Task: estimate the r2SCAN meta-GGA result for monoclinic MnPtPaO6 in C2/c.
Answer: atomic volume 12.0 Å^3/atom

Q: What does r2SCAN+rVV10 give for trigonal CsNaTiBr6 in P312?
A: The atomic volume is 37.8 Å^3/atom.

Q: What does r2SCAN meta-GGA give for monoclinic Re3Se4Br in P21/c?
A: The atomic volume is 26.3 Å^3/atom.
Measurements on Re3Se4Br (P21/c) find a volume of 24.55 Å³/atom (diffraction).

Task: estimate the r2SCAN meta-GGA result for HfTi4Ta3N8 in R-3m.
Answer: atomic volume 10.2 Å^3/atom

Q: What does r2SCAN meta-GGA give for Ba2SrCaAu in P4/mmm?
A: The atomic volume is 49.8 Å^3/atom.

Q: What does r2SCAN+U give for triclinic Mn2(CO3)3 in P1?
A: The atomic volume is 12.9 Å^3/atom.

Q: What does r2SCAN meta-GGA give for CeHSe in P63/mmc?
A: The atomic volume is 19.0 Å^3/atom.

Task: estimate the r2SCAN meta-GGA result for HfCo3B2 in P6/mmm.
Answer: atomic volume 10.0 Å^3/atom
In the lab, HfCo3B2 (P6/mmm) shows a volume of 10.27 Å³/atom (diffraction).

Q: What does r2SCAN meta-GGA give for hexagonal ZrPdAl in P63/mmc?
A: The atomic volume is 17.2 Å^3/atom.

Task: estimate the r2SCAN meta-GGA result for orthorhombic SrCu5Au7 in Imm2.
Answer: atomic volume 16.5 Å^3/atom

Task: estimate the r2SCAN meta-GGA result for LaIrB in Cmce.
Answer: atomic volume 19.1 Å^3/atom

Q: What does r2SCAN+U+rVV10 give for monoclinic CoU2F10·8H2O in P21/c?
A: The atomic volume is 9.1 Å^3/atom.
Experiment gives CoU2F10·8H2O (P21/c) a volume of 9.38 Å³/atom (294 K, diffraction).

Q: What does r2SCAN meta-GGA give for tetragonal Ta4Nb3Mn in P4/mmm?
A: The atomic volume is 17.1 Å^3/atom.

Q: What does r2SCAN meta-GGA give for hilgardite-type Pb2B5O9Br?
A: The atomic volume is 12.8 Å^3/atom.
Experiment gives Pb2B5O9Br (Pnn2) a volume of 12.66 Å³/atom (293 K, diffraction).

Q: What does r2SCAN+U give for orthorhombic CsCuNiF5 in Imma?
A: The atomic volume is 15.5 Å^3/atom.

Task: estimate the r2SCAN meta-GGA result for monoclinic CrNi5Ir6 in C2/m.
Answer: atomic volume 12.6 Å^3/atom

Task: estimate the r2SCAN meta-GGA result for rhombohedral YMg2PaS6 in R3.
Answer: atomic volume 23.0 Å^3/atom

Task: estimate the r2SCAN+U result for triclinic Tl2GaNp3O12 in P-1.
Answer: atomic volume 17.5 Å^3/atom

Task: estimate the r2SCAN+U result for monoclinic LiWMoO3(PO4)2 in Cm.
Answer: atomic volume 12.3 Å^3/atom

Task: estimate the r2SCAN+rVV10 result for CuZn2SbSe4 in I-42m.
Answer: atomic volume 24.6 Å^3/atom

Task: estimate the r2SCAN meta-GGA result for BaCu2Si2 in Cmcm.
Answer: atomic volume 20.8 Å^3/atom

Q: What does r2SCAN meta-GGA give for Sm2Zn6Ge3 in P-62m?
A: The atomic volume is 18.2 Å^3/atom.
In experiments on it, the volume is 18.48 Å³/atom (diffraction).

Task: estimate the r2SCAN meta-GGA result for rhombohedral Sr7Y6SF30 in R-3.
Answer: atomic volume 13.5 Å^3/atom

Task: estimate the r2SCAN meta-GGA result for tetragonal Sc4Pd4Pt5 in I4/m.
Answer: atomic volume 16.3 Å^3/atom